Computed values

A neutral S monovacancy (VS) in a sheet of AsSbSTe₂ (biaxial strain ε_∥ = +1.5%, cell size 35 atoms) was studied in HSE06@PBE (remark: doubtful), where its electron affinity equals 4.83 eV. A 2D form of CuI (P3m1) (4-layer) was studied in PBE+D3(BJ) (remark: doubtful), where its electron affinity equals 3.07 eV. Experimentally, CuI (F-43m) has an electron affinity of 3 eV. Within DFT-LDA, the (101̄0) surface plane of wurtzite AlAs (P6₃mc) (film thickness 13.9 Å) is found to have an electron affinity of 3.95 eV. Experimentally, AlAs (zincblende, F-43m) has an electron affinity of 3.5 eV (298 K). The (001) surface plane of TiO₂ (Pnma) (film thickness 4.5 Å) was studied in DFT (PBEsol), where its electron affinity equals 4.21 eV. In the lab, TiO2 (phase not stated) shows an electron affinity of 3.9 eV. The (001) surface plane of TlCl (Fm3̄m) (film thickness 6.5 Å) was studied in DFT (PBE), where its electron affinity equals 2.22 eV. Within AM05, the (11-20) surface of CdHgTe2 (P3m1) (4.6 Å film) is found to have an electron affinity of 3.05 eV. Within DFT (PBE), neutral Te on the S site (TeS) in a sheet of MoSTe (36 atoms per supercell) (remark: doubtful) is found to have an electron affinity of 3.37 eV. The (10-10) surface of Sc2AlN3 (P-3m1) (10.8 Å film) was studied in DFT-LDA, where its electron affinity equals 3.40 eV. The (110) surface plane of GaP (film thickness 9.6 Å) was studied in SCAN, where its electron affinity equals 4.39 eV. Experimentally, the (110) surface of GaP (F-43m) has an electron affinity of 3.74 eV ((110) face, photoemission ionisation energy less the band gap). The (110) surface plane of AlN (F4̄3m) (film thickness 9.3 Å) was studied in DFT (PBE), where its electron affinity equals 3.09 eV. Experimentally, AlN (phase not stated) has an electron affinity of 1.9 eV (clean surface, approximate). Within DFT (PBE), a 2D form of Mo₂SeSTe₂ (remark: doubtful) is found to have an electron affinity of 3.45 eV. The (110) surface plane of thortveitite-type Lu₂Si₂O₇ (film thickness 15.8 Å) was studied in DFT (PBEsol), where its electron affinity equals 2.52 eV. A 2D form of hexagonal GaTe (3-layer) was studied in PBEsol+D3(BJ), where its electron affinity equals 3.98 eV. A 2D form of SnZnSSe (R3m) (1L nanosheet) was studied in MS2 (remark: doubtful), where its electron affinity equals 3.93 eV. The (001) surface plane of HfO₂ (Pbca) (film thickness 5.0 Å) was studied in MS2, where its electron affinity equals 4.00 eV. Experimentally, HfO2 (phase not stated) has an electron affinity of 2.5 eV. Within DFT (PBEsol), the (112̄0) surface plane of MgHgZnS₃ (P3m1) (film thickness 7.9 Å) is found to have an electron affinity of 4.20 eV. A 2D form of ZrSSe was studied in DFT (PBEsol) (remark: doubtful), where its electron affinity equals 5.18 eV. Within PBEsol+D3, the (010) surface plane of Al₅PAs₄ (Cm) (film thickness 8.0 Å) is found to have an electron affinity of 4.24 eV. A 2D form of Sn₂PtSSe₅ (Cm) (2-layer) was studied in r2SCAN+D3(BJ) (remark: doubtful), where its electron affinity equals 4.62 eV. A 2D form of GeAsSe was studied in DFT (PBEsol), where its electron affinity equals 3.96 eV. Within DFT (PBEsol), the (112̄0) surface plane of Al₂NP (P3m1) (film thickness 3.5 Å) is found to have an electron affinity of 3.18 eV. Within DFT (r2SCAN), the (10-11) surface of ilmenite-type NaNbO3 (R-3) (13.4 Å film) is found to have an electron affinity of 2.58 eV. Within DFT (PBEsol), the (001) surface plane of BaAg₂SnSe₄ (I222) (film thickness 4.3 Å) is found to have an electron affinity of 4.15 eV. Within DFT (PBE), the (010) surface plane of SnGeSb₂Te₅ (Cm) (film thickness 6.2 Å) is found to have an electron affinity of 3.74 eV.